In experiments on CuSiO3·H2O (R-3), the band gap is 3.8 eV (rhombohedral dioptase, hexahydrate, powder, 300 K, UV-VIS reflectance). Within vdW-DF2, CuSiO3·H2O dioptase is found to have a computed band gap E_g of 0.8 eV.
In experiments on ZrSe3 (P21/m), the band gap is 1.1 eV (single crystal, 295 K, optical absorption). ZrSe3 (space group P21/m) (on the r2SCAN+rVV10 structure) was studied in CAM-B3LYP, where its computed band gap E_g equals 3.7 eV.
Within HSEsol, KB3O5 (space group P21/c) is found to have a computed band gap E_g of 7.0 eV.
When NaYbS2 (R-3m) is measured, the band gap is 2.7 eV (optical absorption). Within optB86b-vdW, NaYbS2 (space group R-3m, #166) is found to have a computed band gap E_g of 0.0 eV.